First-principles data

| Formula | Symmetry | Method | Bulk modulus B [GPa] | experiment |
|---|---|---|---|---|
| Ti₃Pt₂NiAl₃ | P6̄2m | r2SCAN | 168 | - |
| NiAuAgIn₂ | P3m1 | MACE-MPA-0 (machine-learned potential) | 76 | - |
| Sc₂Bi₂Sb₂Te₉ | Cm | MACE-MPA-0+D3(BJ) (machine-learned potential) | 30 | - |
| Sc3In2Al3N8 | R3m | SevenNet-0 (machine-learned potential) | 213 | - |
| ordered In₀.₅Ga₀.₅As₀.₃₇₅Sb₀.₆₂₅ | Cm | PBEsol | 51 | - |
| CuAgSn₂Zn₂Mn₂Se₈ | C2 | SevenNet-0 (machine-learned potential) | 45 | - |
| VFe2Sn2Pb | Cmmm | PET-OMat-S (machine-learned potential) | 84 | - |
| A15 Mo₃Si | Pm3̄n | PET-OMat-S (machine-learned potential) | 243 | - |
| Nb₈In | I4/mmm | PET-OMAD-S (machine-learned potential) | 142 | - |
| Fe₄Ni₅ | I4/mmm | PBEsol | 211 | - |
| BaRuRhP₂ | I4̄m2 | PET-MAD-S 1.6 (machine-learned potential) | 86 | - |
| Ta₄CoRu₇Al₄ | P4̄3m | PET-OMat-S (machine-learned potential) | 226 | - |
| Ag₄CuAl₃ | P2/m | PBEsol | 116 | - |
| RbTlAu₂I₄ | I222 | PBEsol | 11 | - |
| CaHgO₂ | C2/m | HSE06 | 73 | - |
| Ti₂CoCu | Fm3̄m | PET-OMat-S (machine-learned potential) | 146 | - |
| Ir₃Rh₅ | P4/mmm | PBEsol | 328 | - |
| SrYAgSTe₂ | Cmcm | PET-MAD-S 1.6 (machine-learned potential) | 47 | - |
| ordered Mg₀.₅Cd₀.₅ZnSiO₄ | Pm | SevenNet-0+D3(BJ) (machine-learned potential) | 172 | - |
| Mg₃Bi₂ | R3̄c | PET-MAD-S 1.6 (machine-learned potential) | 32 | Mg3Bi2 (trigonal CaAl2Si2-type, P-3m1): bulk modulus 37 GPa (300 K, equation of state fit to powder XRD) |
| NbVO₅ | P2₁/m | PBEsol | 128 | - |
| TaRh₂Ni | I4/mmm | MACE-MPA-0 (machine-learned potential) | 225 | - |
| Hf₃Ti₄N₇ | I4mm | PET-OMat-S (machine-learned potential) | 255 | - |
| Y₈Al | I4/mmm | PBEsol | 45 | - |
| WMo3Ru4 | P-6m2 | PBEsol | 308 | - |
| Mg3Hf2 | R-3m | PBEsol | 60 | - |
| Ni₃AgSn₂Sb | Cm | PBEsol | 116 | - |
| ZrPbO₄ | I4₁/a | MACE-MPA-0 (machine-learned potential) | 144 | - |
| MoCoNi₂ | Cmcm | PBEsol | 269 | - |
| TaPt₄Zn₃ | P4/mmm | PBEsol | 213 | - |
| Ca₂Mn₃ReO₁₆ | Cm | PET-OMAD-S+D3(BJ) (machine-learned potential) | 22 | - |
| MgZrIrIn | F4̄3m | PBEsol | 142 | - |